1. tetragonal Be2RuPt in P4/mmm: PET-OMAD-S (machine-learned potential) elastic constant C44 102.0 GPa, Poisson's ratio (Hill average) 0.302, longitudinal speed of sound in a polycrystal 5.362 km/s, transverse speed of sound in a polycrystal 2.853 km/s, elastic Debye temperature 429.4 K
2. monoclinic RuCo5 in P2/m, +1% [010] uniaxial strain: revPBE calculated band gap 0.00 eV
3. Li2Sn5 in P4/mbm: r²SCAN lattice constant a 10.23 Å, lattice constant c 3.131 Å, density 6.157 g/cm³, mean distance to the nearest neighbour 3.029 Å; vs experiment: a = 10.274, c = 3.125 Å (diffraction)
4. rhombohedral La2FeScO6 in R-3, -1.5% [0001] uniaxial strain: WC net magnetic moment 0.48 μB/atom
5. NbReS4, isolated sheet: GGA-PBEsol electron affinity 4.42 eV
6. tetragonal Tl6Sb5Bi in P-4m2, in the In6Sb5Bi lattice: GGA-PBE mean distance to the nearest neighbour 2.885 Å, mean distance from the Tl site to its 4 nearest neighbours 2.891 Å
7. tetragonal PbSi4Ge5 in I-4m2: GGA-PBE (remark: without LO-TO splitting) highest zone-center phonon frequency 378 cm-1
8. monoclinic Ge4SSeTe2 in Pm, under biaxial strain of -2% in the (001) plane: rev-vdW-DF2 volume 24.7 Å³/atom
9. Al3As2Sb in P3m1, +1.5% uniaxial strain along [1-100], other dimensions held: SevenNet-l3i5 (machine-learned potential) energy relative to the unstrained cell 1.662 meV/atom, uniaxial stress, positive in tension 1.367 GPa
10. orthorhombic CuCrTiS4 in Ima2: GGA-PBEsol largest spin moment on one atom 2.518 μB
11. hexagonal La4MnOS6 in P6_3mc: HSEsol (remark: not the ground state) calculated band gap 3.17 eV
12. tetragonal SiO2 in I4_1/amd: HSE06 calculated band gap 8.15 eV; vs experiment: SiO2 (P3221): optical gap 8.5 eV (the onset of absorption, not the exciton's peak, at 80 K, by optical absorption, on a single crystal)